tetragonal MoWGeSi$_{3}$ [P4/mmm, No. 123] was studied in MS2, where its mean density of states in a window of roughly ±0.4 eV centred on E$_{F}$ equals 0.122 states/eV per atom. Within DFT (PBEsol), tetragonal Rh$_{2}$SrB$_{2}$N [I4/mmm, No. 139] (under an applied pressure of 2.5 GPa) is found to have a lowest zone-centre optic mode frequency (negative when imaginary) of 130.3 cm-1. Within DFT (r2SCAN), 4H-Cu [P63/mmc] is found to have a phonon-limited basal-plane resistivity at 300 K of 2.018 μΩ cm, a phonon contribution to the c-axis resistivity at 300 K of 1.911 μΩ cm, an electron-phonon coupling strength λ of 0.141 and a conduction-electron mean free path at 300 K of 36.28 nm. As measured, Cu (Fm-3m) has an electron–phonon coupling constant of 0.08 (femtosecond pump-probe reflectivity). As measured, Cu (fcc, Fm-3m) has a resistivity of 1.69 μΩ cm (298 K) and a resistivity of 1.69 μΩ cm. Within DFT (PBEsol), cubic GaZnCaSr [F$\bar{4}$3m, No. 216] (in the SrCaMgGa lattice) is found to have an average nearest-neighbor distance of 3.330 angstrom and a mean bond length between the Zn site and its 8 nearest neighbours of 3.330 angstrom. Within PET-OMAD-S (machine-learned potential), Al2GaAs3 [R3] is found to have a K$_{0}$ of 69 GPa. RbAgF2 [R-3m] was studied in DFT (r2SCAN) (remark: without LO-TO splitting), where its highest optical phonon frequency at Γ equals 477 cm-1. tetragonal Hf$_{4}$AlN$_{4}$ [I4/m, No. 87] (under an applied pressure of 8 GPa) was studied in DFT (r2SCAN), where its mean density of states in a window of roughly ±0.2 eV centred on E$_{F}$ equals 0.389 states/eV per atom. Within evGW0@PBEsol, hexagonal ScRbO$_{2}$ [P6$_{3}$/mmc, No. 194] (under an applied pressure of 6 GPa) is found to have a calculated smallest direct gap of 6.381 eV. monoclinic MoNb$_{2}$S$_{5}$Se [Cm, No. 8] was studied in DFT (r2SCAN), where its mean density of states in a window of roughly ±0.2 eV centred on E$_{F}$ equals 0.292 states/eV per atom. Within DFT (PBEsol), rhombohedral HgMgLi$_{2}$F$_{6}$ [R3, No. 146] ([0001] axis strained uniaxially by +2%) is found to have a lowest zone-centre optic mode frequency (negative when imaginary) of 97.46 cm-1, an average high-frequency dielectric constant of 2.540, a static refractive index n(0) averaged over directions of 1.594 and a linear birefringence (e-ray index minus o-ray index) of -0.010. rhombohedral ZnMgSe$_{2}$ [R$\bar{3}$m, No. 166] was studied in PET-MAD-S 1.6 (machine-learned potential), where its formation enthalpy equals -0.98 eV/atom. BP [R-3m] was studied in DFT (PBEsol), where its V/N equals 11.6 A^3/atom. Experimentally, BP (F-43m) has a volume of 11.77 Å³/atom (diffraction). CsRb2InBr3Cl [Pm] (-1.6% biaxial strain in the (001) plane) was studied in SevenNet-l3i5 (machine-learned potential), where its V/N equals 42.0 A^3/atom. Within hybrid DFT (HSE06), TaRu2In [Fm-3m] (remark: doubtful) is found to have a calculated smallest direct gap of 0.465 eV. Within MACE-MPA-0 (machine-learned potential), orthorhombic Zn$_{3}$Pd$_{2}$NiRh$_{3}$Al$_{3}$ [Imm2, No. 44] (remark: doubtful: the cell is unstable against strain in DFT) is found to have a Hill-averaged shear modulus G$_{H}$ of 59.15 GPa, a Hill-averaged Young's modulus of 158.6 GPa, a polycrystalline Poisson's ratio ν (Hill average) of 0.341, a polycrystalline P-wave velocity of 5.312 km s⁻¹, a speed of sound (shear waves, polycrystal) of 2.610 km s⁻¹ and a Debye temperature derived from elastic moduli of 365.0 K. Within DFT (PBEsol), Zn5MgS6 [C2/m] is found to have a V/N of 16.2 A^3/atom. Within DFT (PBEsol), B3 ZnO ([001] axis strained uniaxially by +2.4%) (remark: without LO-TO splitting) is found to have a highest optical phonon frequency at Γ of 394 cm-1. Measurements on unstrained ZnO (P63mc) find a highest zone-centre phonon of 551.7 cm⁻¹ (single crystal, 10 K, inelastic neutron scattering). orthorhombic Zn$_{2}$Ag$_{2}$CaSrSi$_{4}$ [C222, No. 21] was studied in hybrid DFT (HSE06) (remark: without LO-TO splitting), where its highest optical phonon frequency at Γ equals 440 cm-1. Within OFR2, orthorhombic Mo$_{4}$WNb [Cmm2, No. 35] is found to have a mean density of states in a window of roughly ±0.2 eV centred on E$_{F}$ of 0.501 states/eV per atom. Within hybrid DFT (HSE06), orthorhombic Al$_{3}$Ru$_{4}$Ge [Pmmm, No. 47] is found to have a mean density of states in a window of roughly ±0.2 eV centred on E$_{F}$ of 0.488 states/eV per atom, a Hill-averaged shear modulus G$_{H}$ of 126.2 GPa, a Hill-averaged Young's modulus of 320.9 GPa, a polycrystalline Poisson's ratio ν (Hill average) of 0.272, a polycrystalline P-wave velocity of 6.758 km s⁻¹ and a speed of sound (shear waves, polycrystal) of 3.783 km s⁻¹. rhombohedral NbLaCa$_{2}$O$_{6}$ [R3, No. 146] ((0001) in-plane biaxial strain of +2%, no out-of-plane cell relaxation) was studied in GAM, where its average high-frequency dielectric constant equals 4.426, its static refractive index n(0) averaged over directions equals 2.104 and its linear birefringence (e-ray index minus o-ray index) equals -0.068. orthorhombic RbCs$_{3}$Cl$_{4}$ [Cmmm, No. 65] was studied in MS1, where its effective mass of electrons equals 0.45 m0. Within BEEF-vdW, tetragonal Au$_{2}$AgSb$_{2}$Sn [P$\bar{4}$m2, No. 115] is found to have a V/N of 25.9 A^3/atom. triclinic I$_{8}$Br$_{3}$Cl [P1, No. 1] was studied in PBEsol+D3(BJ) (remark: doubtful: it includes the strain energy of another functional's geometry), where its formation enthalpy equals -0.54 eV/atom.